GGA-PBEsol gives K2WO4 (Fd-3m) an electron effective mass of 0.60 m_0.

GGA-PBEsol gives NaSn2As2 (R-3m) (+2.4% uniaxial strain along [1-100]) a density of states within about 0.2 eV of the Fermi energy of 0.277 states/eV per atom, an E_strain of 2.155 meV per atom and a tension-positive uniaxial stress of 1.108 GPa.

r²SCAN predicts that lithium manganese chloride (Li6MnCl8) (Fm-3m) has a ν_VRH of 0.232, a vL (polycrystal) of 5.030 km s⁻¹, a polycrystalline transverse sound velocity of 2.971 km s⁻¹ and a Debye temperature ΘD from the average sound velocity of 372.2 K.

GGA-PBE gives tantalum niobium carbide (Ta3NbC4) (Pmm2) (+1% uniaxial deformation along [001]) a first-shell Nb bond distance (max.) of 2.294 Å and an average lateral strain of -0.212 %.

r²SCAN+rVV10 predicts that indium gallium tungsten oxide (In3Ga3WO12) (R3) (biaxial ε∥ = +1%, (0001) plane) has an atomic volume of 11.4 Å³/atom.

GGA-PBEsol gives cubic perovskite CaMoO3 (pressure: 12 GPa) an atomic volume of 11.4 Å³/atom. When CaMoO3 (Pnma) at ambient pressure is measured, the volume is 11.84 Å³/atom (diffraction).

vdW-DF2 gives CuPt-ordered Ga2PAs a wavenumber of the lowest-lying optical phonon at the Brillouin zone centre (negative if imaginary) of 68.71 1/cm.

r²SCAN predicts that Pb2ZrTiO6 (PZT 50/50) (P4/mmm) (remark: without LO-TO splitting) has a highest phonon wavenumber at q = 0 (without LO–TO splitting) of 744 1/cm.